| compound | space group | system | functional | remark | E$_{vac}$ − E$_{F}$ [eV] | expt. |
|---|---|---|---|---|---|---|
| Al | Fm-3m | (110) surface, 7.1 Å film | DFT-PBE | - | 4.0 | work function = 4.23 eV ((110) face, recommended value from a review of measurements) |
| VW$_{2}$N$_{3}$ (010) | Amm2 | 5.7 Å film | r²SCAN+SOC | - | 4.6 | - |
| CuMgS$_{2}$ (100) | C2/m | 10.0 Å film | DFT-PBEsol | - | 5.3 | - |
| NbWS$_{4}$ | Cm | ultrathin sheet, 1 layer | DFT (LDA) | - | 6.2 | - |
| Co$_{3}$Al$_{4}$ (001) | C2/m | 13.5 Å film | DFT-PBEsol | - | 4.3 | - |
| NbSe2 | P63/mmc | sheet, 1 layer | r²SCAN+D3(BJ)-ATM | - | 5.7 | NbSe2 (P63/mmc): work function = 5.9 eV |
| ordered GaSe$_{0.5}$S$_{0.5}$ | - | V$_{Ga}$ (q = 0) (next to 1 Ga and 3 S) in a sheet, 36-atom cell | DFT-PBEsol | doubtful | 5.6 | - |
| ordered Sc$_{0.8}$In$_{0.2}$N (100) | C2/m | 13.8 Å film | DFT-PBE | - | 3.1 | - |
| MoSiC$_{2}$ (11-20) | P6$_{3}$mc | 7.8 Å film | DFT-r2SCAN | - | 4.6 | - |
| α-CV$_{2}$ (010) | - | 5.7 Å film | DFT-PBE | - | 3.5 | - |
| AlVC$_{2}$ (11-20) | R3m | 4.9 Å film | DFT (LDA) | - | 4.3 | - |
| YNi$_{2}$B$_{2}$C (100) | I4/mmm | 3.5 Å film | DFT-r2SCAN | - | 4.3 | - |
| NbWMo (100) | Fmm2 | 7.9 Å film | DFT-PBE | - | 3.5 | - |
| SrAuSi$_{3}$ (100) | I4mm | 6.7 Å film | DFT-r2SCAN | - | 4.0 | - |
| RuNiSi$_{2}$ (100) | Pmn2$_{1}$ | 7.5 Å film | DFT-r2SCAN | - | 4.7 | - |
| CoNiSi$_{2}$ (010) | Pmc2$_{1}$ | 17.2 Å film | DFT-PBE | - | 3.9 | - |
| WC-type MoN | P-6m2 | (11-20) surface, 10.0 Å film | rev-vdW-DF2 | - | 4.4 | MoN (phase not stated): work function = 5.33 eV (capacitor top electrode material) |
| L10 MnGa (110) | P4/mmm | 7.7 Å film | DFT-r2SCAN | - | 4.6 | - |
| ordered Zr$_{0.5}$Ti$_{0.5}$Si (010) | Pmc2$_{1}$ | 5.1 Å film | DFT-r2SCAN | - | 3.9 | - |
| FePTe$_{3}$ | C2/m | ultrathin sheet, 2 layers | rVV10 | doubtful | 4.8 | - |
| FeNiB2 | P21/m | (010) surface, 6.0 Å film | DFT-PBEsol | - | 5.3 | - |
| Mo (110) | Im-3m | 15.4 Å film | DFT-PBE | - | 4.2 | work function = 4.95 eV ((110) face) |
| CrMnB8 | C2/m | (100) surface, 5.4 Å film | DFT-PBE | - | 5.2 | - |
| MnCoB4 | Pmm2 | (110) surface, 4.7 Å film | DFT (LDA) | doubtful | 5.3 | - |
| NaCuAs (11-20) | P6$_{3}$/mmc | 6.1 Å film | DFT-r2SCAN | - | 4.3 | - |
| D019 Ti$_{3}$In (0001) | - | 4.7 Å film | revPBE | - | 3.7 | - |
| HfSSe | - | I$_{S}$ in a sheet, 8.33% I | DFT-PBE | - | 4.9 | - |
| L10 PdPt (101) | P4/mmm | 4.6 Å film | DFT-PBE | - | 5.4 | - |
| CdMnTe$_{2}$ (11-20) | P-3m1 | 8.1 Å film | DFT-PBEsol | - | 4.8 | - |
| Bi | - | slab model of the (11-20) surface, about 9 Å thick, with In for the outermost Bi | DFT-PBEsol | - | 4.1 | - |
| W$_{2}$MoSi$_{4}$Ge$_{2}$ (001) | C2 | 20.1 Å film | DFT-PBE | - | 4.4 | - |
| WAs$_{2}$ (100) | C2/m | 4.0 Å film | DFT-PBE | - | 4.5 | - |